crystal & symmetry & system & method & remark & result & observed \\
\hline
wurtzite boron arsenide & - & - & r²SCAN & - & volume 13.7 Å³/atom & BAs (F-43m): volume 13.63 Å³/atom (diffraction) \\
CrPt$_6$Sb & P4/mmm & neutral Pt monovacancy (next to 8 Pt and 4 Sb), 32-site supercell & r2SCAN+rVV10 & - & density of states within about 0.4 eV of the Fermi level 0.838 states/eV per atom; spin polarisation near the Fermi level 44.54 %; net spin moment of the cell 15.1 μB; largest spin moment on one atom 3.391 μB & - \\
TiMo$_3$S$_2$Te$_6$ & P3m1 & Te-site Bi (site 1 of 6), 1 of 24 replaced & rVV10 & - & density of states within about 0.4 eV of the Fermi level 0.362 states/eV per atom & - \\
Rb$_3$K$_2$CuAsP & R3m & - & HISS & - & volume 32.0 Å³/atom & - \\
Hf$_6$CN$_5$ & Cmmm & - & GGA-PBEsol & - & formation energy -1.76 eV/atom & - \\
MnBiS2Br & C2/m & (100) surface, 18.7 Å film & r2SCAN+rVV10 & not the ground state & largest spin moment on one atom 4.572 μB & - \\
ZrMoCN & P3 & Sn substituting for Zr (3-fold site), 1 in 9 & AM05 & doubtful: it includes the strain energy of another functional's geometry & substitution energy 2.97 eV & - \\
Mg$_2$LaZn$_4$ & I4/mmm & (100) surface, film thickness 3.5 Å & HSE & - & theoretical band gap 0.00 eV & - \\
Ag$_2$SbF$_8$ & C2/m & (100) surface, film thickness 10.0 Å & r2SCAN+D3(BJ) & - & density of states within about 0.2 eV of the Fermi level 0.301 states/eV per atom & - \\
CaMn3V4O12 & Im-3 & - & SOGGA & - & density of states within about 0.4 eV of the Fermi level 0.474 states/eV per atom; spin polarisation near the Fermi level 56.09 %; largest spin moment on one atom 3.924 μB & - \\
lithium chromium pyrophosphate (LiCrP$_2$O$_7$) & P2$_1$ & O-site N (site 1 of 7), 1 of 28 replaced & HSE & doubtful & theoretical widest gap near the Fermi level 2.460 eV & - \\
Ni$_5$Zn$_2$As & I4/mmm & - & r²SCAN & - & lattice constant a 3.633 Å; lattice constant c 13.81 Å; density 9.096 g/cm³; mean distance to the nearest neighbour 2.485 Å; shortest distance between two atoms 2.482 Å & - \\
Ca$_2$AgCu$_3$P$_4$ & P$\bar{4}$m2 & - & TASK & - & reflectance at 589 nm 23.41 %; refractive index at 589 nm 1.855; refractive index at 193 nm 1.628; extinction coefficient at 193 nm 1.772 & - \\
CaPt$_2$GeSi & P4/nmm & (100) surface, film thickness 8.5 Å & GGA-PBEsol & - & density of states within about 0.2 eV of the Fermi level 0.583 states/eV per atom & - \\
sodium diselenide (NaSe) & P6$_3$/mmc & (11$\bar{2}$0) surface, film thickness 4.7 Å & GGA-PBEsol & - & ionization energy 3.78 eV & - \\
Zr$_5$RuCo$_4$ & P4/mmm & (110) surface, film thickness 6.7 Å & HSE & doubtful: it includes the strain energy of another functional's geometry & surface energy 2.15 J/m2 & - \\
TiFeSi & P$\bar{6}$2m & - & HSEsol & - & density of states within about 0.4 eV of the Fermi level 0.396 states/eV per atom; spin polarisation near the Fermi level -34.04 %; largest spin moment on one atom 2.530 μB & - \\
BaSrScBiO$_6$ & R3 & - & SOGGA & - & hole mass (harmonic mean over directions) 2.961 m_e & - \\
Hf$_2$ZrNi$_2$Pd$_2$As$_4$ & Fmm2 & - & HSE & - & energy of mixing from Hf2ZrNi4As4 and Hf2ZrPd4As4 in the I-42m structure 9.138 meV/atom & - \\
Rb$_4$Au$_2$SbBi & Amm2 & - & RS-DDH & - & theoretical widest gap near the Fermi level 1.845 eV; theoretical gap between filled and empty levels 1.845 eV & - \\
Au$_3$Ag$_7$Sn & P3m1 & neutral Ag monovacancy (next to 8 Ag, 2 Au and 1 Sn), 33-atom supercell, referenced to the pure elements & r²SCAN & - & formation energy 0.61 eV & - \\
Na4LiI5 & Immm & (010) surface, 12.7 Å film & GGA-PBEsol & - & surface energy 0.11 J/m2 & - \\
Ta$_3$NbNi$_{16}$Al$_4$ & P$\bar{4}$3m & - & r2SCAN+rVV10 & doubtful: the cell and its end members may not have kept one structure & energy of mixing from NbNi4Al and TaNi4Al in the F-43m structure -0.179 meV/atom & - \\
Si2CSn & Fmm2 & (100) surface, 16.5 Å film & HISS & - & theoretical band gap 1.42 eV & - \\
HfZrN$_2$ & P$\bar{6}$m2 & (11$\bar{2}$0) surface, film thickness 7.9 Å & r²SCAN & - & work function 3.93 eV & - \\
Sr3Pd7In2 & C2/m & - & r²SCAN & - & density of states within about 0.4 eV of the Fermi level 0.411 states/eV per atom & - \\
SrNi$_2$Ga$_2$ & I4/mmm & - & GGA-PBEsol & - & formation energy -0.39 eV/atom & - \\
Cu$_3$FeSe$_4$ & P$\bar{4}$3m & Fe-site Cr, 1 of 4 replaced & GGA-PBEsol & - & lattice constant a 5.443 Å; mean distance from the doped site to its 4 nearest neighbours 2.319 Å; change in volume per atom 0.228 % & - \\
Sr$_2$AuCu & P2$_1$/m & (010) surface, film thickness 8.9 Å & r²SCAN & - & work function 2.74 eV & - \\
CaPb$_4$S$_5$ & I4/m & neutral native Pb interstitial, 30-site supercell & HSE & - & theoretical widest gap near the Fermi level 0.667 eV; theoretical gap between filled and empty levels 0.667 eV & - \\
Co5NiCu & R3m & - & GGA-PBEsol & - & formation energy 0.05 eV/atom & - \\
CsRb$_4$Br$_5$ & I4/mmm & (001) surface, film thickness 17.3 Å & HISS+SOC & doubtful: it includes the strain energy of another functional's geometry & surface energy 0.10 J/m2 & - \\